Computed values

ordered K₀.₈Na₀.₂I in R-3m, rhombohedral was studied in r²SCAN with spin–orbit coupling, where its valence spin splitting equals 0.00 meV, its valence spin splitting coefficient α equals 0.00 eV Å, its conduction spin splitting equals 0.00 meV and its conduction spin splitting coefficient α equals 0.00 eV Å.
C6H8N2O6 in P-1 was studied in r²SCAN+rVV10 shifted to the HSE06 gap, where its refractive index at 589 nm (at 26° from c) equals 1.44, its refractive index at 589 nm (nearly perpendicular to the ac plane) equals 1.82 and its refractive index at 589 nm (at 31° from a) equals 1.83.
BaMg₄In in Cmcm, orthorhombic was studied in r2SCAN, where its unscreened plasma energy of free electrons equals 3.43 eV, its least unscreened plasma energy over polarisations equals 2.85 eV, its lowest plasmon equals 10.03 eV, its plasmonic quality −ε1/ε2 at 633 nm equals 0.23, its sunlight absorbed by an opaque piece equals 36 % and its daylight through a 10 nm film equals 21 %.
SnSbSe₂ in P2₁/m, monoclinic was studied in r²SCAN+rVV10 (remark: metallic, and in good metals electrons carry most of the heat), where its bulk over shear modulus equals 1.93, its longitudinal sound speed equals 2.82 km/s, its transverse sound speed equals 1.56 km/s, its mean sound speed equals 1.74 km/s, its Debye temperature equals 171 K and its minimum lattice thermal conductivity equals 0.36 W/(m K).
Within r2SCAN, TiTaMoCo in F-43m, cubic is found to have a log moment slope with log volume of 2.71 and a hydrostatic bulk modulus of 197 GPa.
Within r²SCAN+rVV10, Cs₂PbBr₂F₂ in I4/mmm, tetragonal is found to have a field gradient Vzz (Cs) of 2.32 ×10²¹ V/m², a field gradient's asymmetry (Cs) of 0.00, a quadrupole coupling size (Cs) of 0.192 MHz, a highest NQR line (Cs) of 0.041 MHz, a field gradient Vzz (Pb) of -15.5 ×10²¹ V/m² and a field gradient's asymmetry (Pb) of 0.00.
La₂VPt₃Si₄ in P-4m2, tetragonal was studied in r2SCAN, where its states at Fermi level with spin-orbit coupling equals 0.24 per eV per atom and its cohesive energy with spin-orbit coupling equals 5.71 eV/atom.
Within r²SCAN+U, Li2NiGe3O8 in P4332 is found to have a bulk over shear modulus of 1.70, a longitudinal sound speed of 7.22 km/s, a transverse sound speed of 4.14 km/s, a mean sound speed of 4.60 km/s, a Debye temperature of 640 K and a minimum lattice thermal conductivity of 1.9 W/(m K).
Mn₂CoPtN in P4/mmm, tetragonal was studied in r2SCAN, where its interband ε2 (0.5 eV) equals 47, its interband ε2 (0.75 eV) equals 32, its interband ε2 (1 eV) equals 36, its interband ε2 (1.25 eV) equals 34, its interband ε2 (1.5 eV) equals 28 and its interband ε2 (2 eV) equals 23.
Within r2SCAN, YNi₂B₂ in C2/c, monoclinic is found to have an elastic constant (C11) of 322 GPa, an elastic constant (C12) of 119 GPa, an elastic constant (C13) of 95.4 GPa, an elastic constant (C22) of 213 GPa, an elastic constant (C23) of 156 GPa and an elastic constant (C33) of 293 GPa.
Within r²SCAN+rVV10, YPSe₄ in P2₁/c, monoclinic is found to have a mean Bader basin volume (Y) of 15.4 Å³, a mean Bader basin volume (P) of 14.4 Å³ and a mean Bader basin volume (Se) of 33.0 Å³.
As measured, SrGeO3 (cubic perovskite, Pm-3m) has a smallest direct gap of 3.5 eV and a band gap of 2.7 eV. Within HSE06, strontium germanate (SrGeO₃) in P-1, triclinic is found to have a calculated least direct gap of 5.25 eV and a calculated band gap with spin-orbit coupling of 5.25 eV.
Rb₄TlO₃ in Cc, monoclinic was studied in r²SCAN+rVV10, where its mean Bader charge (Rb) equals 0.79 e, its mean Bader charge (Tl) equals 0.68 e and its mean Bader charge (O) equals -1.27 e.
Within r²SCAN+rVV10, BiIn₂GaS₆ in P2₁/m, monoclinic is found to have a mean electron mass of 0.51 m_e.
Within r2SCAN, Nb4N5 in I4/m is found to have a states at the Fermi level per eV per atom of its element (Nb 4d) of 0.33 and a states at the Fermi level per eV per atom of its element (N 2p) of 0.084.
Within r2SCAN, Ca3Au2Zn in Pnma is found to have an energy of formation of -0.7 eV/atom.
Within r2SCAN, Mg3Pd2Zn9 in Immm is found to have a unscreened plasma energy of free electrons of 5.98 eV, a least unscreened plasma energy over polarisations of 5.18 eV, a lowest plasmon of 12.25 eV, a plasmonic quality −ε1/ε2 at 633 nm of 0.97, a sunlight absorbed by an opaque piece of 22 % and a daylight through a 10 nm film of 21 %.
Fe₂SbS₃ in Pm, monoclinic was studied in r2SCAN, where its largest spin moment within a sphere equals 1.47 μB.
Within HSE06, Ta₂PtSe₆ in C2/m, monoclinic is found to have a calculated band gap with spin-orbit coupling of 0.00 eV.
Within r2SCAN, YAgF4 in Pnma is found to have an energy of formation of -3.4 eV/atom.
Within r2SCAN, CaPd₃Si₂ in P6/mmm, hexagonal is found to have an absorption of a small sphere in water (400 to 700 nm) of 24 μm²/μm³ and an absorption of a small sphere in water (700 to 1350 nm) of 6.8 μm²/μm³.
Within r²SCAN+rVV10, Sr₂MnTe₃ in Pnma, orthorhombic is found to have an elastic constant (C44) of 18.1 GPa, an elastic constant (C55) of 22.6 GPa and an elastic constant (C66) of 24.9 GPa.
In₃MoO₇ in P2₁, monoclinic was studied in r²SCAN+U, where its log moment slope with log volume equals 0.56 and its hydrostatic bulk modulus equals 156 GPa.
rubidium silanide (RbSiH₃) in P2₁/m, monoclinic was studied in r²SCAN shifted to the HSE06 gap, where its onset of direct absorption at 1 per μm equals 3.08 eV, its calculated onset above band gap equals 0.26 eV, its onset of direct absorption at 10 per μm equals 3.15 eV, its direct absorption at 589 nm equals 0.00 per μm and its efficiency of an ideal solar cell 0.5 μm thick by direct absorption equals 3.3 %.
Within r²SCAN+rVV10, KTlZnI₄ in P2₁/m, monoclinic is found to have an electrons per atom (filled shells, K 3p) of 6.0, a band centre from the valence band top (filled shells, K 3p) of -12.83 eV, an electrons per atom (filled shells, Tl 6s) of 2.0, a band centre from the valence band top (filled shells, Tl 6s) of -3.91 eV, an electrons per atom (filled shells, Tl 6p) of 0.9 and an electrons per atom (filled shells, Zn 3d) of 10.
Within r2SCAN, V2MoMn3 in P4/mmm is found to have a mean interband ε2 from 800 to 2500 nm of 33.
Ca₂Ir₂Si₂C in C2/m, monoclinic was studied in r2SCAN, where its interband ε2 (0.5 eV) equals 30, its interband ε2 (0.75 eV) equals 28, its interband ε2 (1 eV) equals 24, its interband ε2 (1.25 eV) equals 20, its interband ε2 (1.5 eV) equals 18 and its interband ε2 (2 eV) equals 13.
Mg₁₄NiBi in P-6m2, hexagonal was studied in r2SCAN, where its elastic constant (C11) equals 67.9 GPa, its elastic constant (C12) equals 36.7 GPa, its elastic constant (C13) equals 28.8 GPa, its elastic constant (C33) equals 72.9 GPa and its elastic constant (C44) equals 19.7 GPa.
Within r2SCAN, Pt₄Cu₅Ag in Pmmm, orthorhombic is found to have an absorption of a small sphere in water (400 to 700 nm) of 18 μm²/μm³ and an absorption of a small sphere in water (700 to 1350 nm) of 4.6 μm²/μm³.
ordered RuGa₀.₇₅Al₀.₂₅ in Pmmm, orthorhombic was studied in r2SCAN, where its reflectance (450 nm) equals 43 %, its reflectance (550 nm) equals 26 %, its reflectance (633 nm) equals 37 % and its reflectance (650 nm) equals 47 %.
Within r2SCAN, Mg₅Ga₄ in C2/m, monoclinic is found to have a states at the Fermi level of 0.38 per eV per atom.
HfZrTiNi3PdAs4 in Pm was studied in r2SCAN, where its electrons per atom (filled shells, As 4p) equals 3.8 and its band centre from the Fermi level (filled shells, As 4p) equals -4.38 eV.